First-principles data

Crystal & Symmetry & Case & Functional & Remark & Result & experiment \\
\hline
rhombohedral LaAlO$_3$ & - & +1.2% shear strain between [1-100] and [11-20] & hybrid DFT (HSE06) & doubtful & hole effective mass m$_h$* harmonically averaged over directions 1.465 mₑ & - \\
monoclinic Co$_3$Ag$_2$Cu & C2/m & - & DFT (PBEsol) & - & magnetic moment per atom 0.81 Bohr magnetons per atom & - \\
tetragonal Y$_2$In$_2$Ge$_2$N & I4/mmm & - & PET-OMAD-S (machine-learned potential) & - & elastic modulus C$_{44}$ 27.84 GPa; Poisson's ratio (Voigt–Reuss–Hill average) 0.284; longitudinal wave velocity of the polycrystalline aggregate 4.459 km s⁻¹; v$_t$ (polycrystal) 2.450 km s⁻¹; θ$_D$ from the mean sound velocity 295.7 K & - \\
cubic LaIn$_3$ & Pm-3m & on the lattice of CaIn3 & DFT (r2SCAN) & doubtful & density of states N(E) averaged over approximately E$_F$ ± 0.2 eV 0.584 states/eV per atom; Fermi velocity averaged over the Fermi surface 4.632 10⁵ m/s & - \\
cubic K$_2$SnCl$_6$ & Fm-3m & -2% biaxial strain in the (001) plane & DFT (r2SCAN) & - & computed band gap 2.84 eV & - \\
monoclinic Pb$_3$Hg$_2$S$_5$ & C2/m & - & hybrid DFT (HSE06) & - & computed direct band gap 1.607 eV & - \\
trigonal MnAs$_2$O$_6$ & P-31m & on the lattice of MnSb2O6 & MS2 & - & magnetic moment per atom 0.56 Bohr magnetons per atom & - \\
SnSiO4 & Pmma & - & rigid-ion Morse (force field) & - & mean atomic volume 22.4 Å³/atom & - \\
trigonal Mg$_3$Cd$_3$Se$_2$Te$_4$ & P3m1 & - & MACE-MPA-0 (machine-learned potential) & - & elastic modulus C$_{44}$ 10.59 GPa; Poisson's ratio (Voigt–Reuss–Hill average) 0.345; longitudinal wave velocity of the polycrystalline aggregate 3.400 km s⁻¹; v$_t$ (polycrystal) 1.653 km s⁻¹; θ$_D$ from the mean sound velocity 171.9 K & - \\
orthorhombic TaIr$_3$ & Pmmn & - & PET-OMat-S (machine-learned potential) & - & G$_{VRH}$ 158.8 GPa; VRH-averaged elastic modulus E 409.2 GPa; maximum zone-centre phonon frequency ω$_{max}$ of the modelled cell 179.6 cm-1; Poisson's ratio (Voigt–Reuss–Hill average) 0.288; longitudinal wave velocity of the polycrystalline aggregate 5.074 km s⁻¹; v$_t$ (polycrystal) 2.768 km s⁻¹ & - \\
tetragonal Sr$_5$Pt$_2$Sn & I4/mcm & - & DFT (r2SCAN) & - & mean atomic volume 32.7 Å³/atom & - \\
hexagonal CuCNS & P6$_3$mc & -0.8% uniaxial strain along [1-100] & DFT (PBEsol) & - & minimum optical phonon frequency ω$_{min}$ at the Γ point (imaginary modes negative) 17.68 cm-1; mean clamped-ion dielectric constant 4.998; static refractive index n(0) averaged over directions 2.236 & - \\
Bi2RuNiO6 & P4/mmm, tetragonal & - & MACE-MPA-0 (machine-learned potential) & without LO-TO splitting & maximum zone-center phonon frequency (no LO-TO splitting) 707 cm-1 & - \\
trigonal TiPt$_2$S$_2$Se$_4$ & P3m1 & - & HSE06+D3(BJ) & - & ΔE$_f$ -0.77 eV/atom & - \\
monoclinic C$_6$H$_{10}$S$_6$ & C2 & at 6 GPa & HSE12 & - & computed direct band gap 3.027 eV & - \\
trigonal NbRe$_2$S$_4$Se$_2$ & P3m1 & - & MACE-MPA-0 (machine-learned potential) & doubtful: it includes the strain energy of another functional's geometry & ΔE$_f$ -0.47 eV/atom & - \\
CaPt2Au4 & I4/mmm & -1.2% uniaxial strain along [110] & PET-OMat-S (machine-learned potential) & - & mean atomic volume 18.9 Å³/atom & - \\
CrGa2TeO8 & Cmmm, orthorhombic & (001)-plane biaxial strain: -2.4% & hybrid DFT (HSE06) & - & computed band gap 2.19 eV & - \\
rhombohedral Co$_6$Al$_2$BC & R-3m & - & PET-OMat-S (machine-learned potential) & - & minimum optical phonon frequency ω$_{min}$ at the Γ point (imaginary modes negative) 73.29 cm-1 & - \\
monoclinic Bi$_3$As$_5$Te$_6$ & Pm & -2% biaxial strain in the (001) plane & DFT (r2SCAN) & - & ΔE vs. the undeformed cell 5.041 meV per atom; mean in-plane stress (negative in compression) -1.300 GPa & - \\
monoclinic ZrTiO$_4$ & P2$_1$ & +1.12% shear strain between [010] and [001] & DFT (LDA) & - & computed band gap 2.54 eV & unstrained ZrTiO4 (alloy, Pbcn): band gap = 3.65 eV (diffuse reflectance at room temperature) \\
hexagonal TaRuGe & P-6m2 & - & MS-B86bl & - & mean atomic volume 15.1 Å³/atom & - \\
CuAl5 & P-3m1 & - & DFT (PBEsol) & - & density of states N(E) averaged over approximately E$_F$ ± 0.2 eV 0.412 states/eV per atom & - \\
tetragonal Cd$_4$S$_2$SeTe & I-42m & - & Stillinger-Weber (force field) & - & K$_0$ 54 GPa & - \\
orthorhombic Sr$_2$Cr$_2$O$_5$ & Pmmm & on the lattice of Sr2Ti2O5 & DFT (PBEsol) & - & magnetic moment per atom 0.58 Bohr magnetons per atom & - \\
rhombohedral Pt$_3$Cu$_2$ & R-3m & at 5 GPa & HISS & - & computed band gap 0.00 eV & - \\
tetragonal CoNi$_5$In$_2$ & I4/mmm & - & AM05 & - & magnetic moment per atom 0.32 Bohr magnetons per atom & - \\
cubic PuPt$_2$ & Fd-3m & - & DFT (PBEsol) & - & mean atomic volume 18.3 Å³/atom & volume = 18.53 Å³/atom (diffraction) \\
BaCa3S4 & Cmmm & on the lattice of SrCa3S4 & DD-PBE0 & - & computed band gap 3.34 eV & - \\
cubic ZrTa$_3$ & Fm-3m & - & EAM (force field) & - & mean atomic volume 19.1 Å³/atom & - \\
Ta3TiV2Pt2 & I4mm & - & DFT (LDA) & - & density of states N(E) averaged over approximately E$_F$ ± 0.2 eV 0.914 states/eV per atom & - \\
Pb4ZnS5 & I4 & - & WC & doubtful: it includes the strain energy of another functional's geometry & ΔE$_f$ -0.64 eV/atom & - \\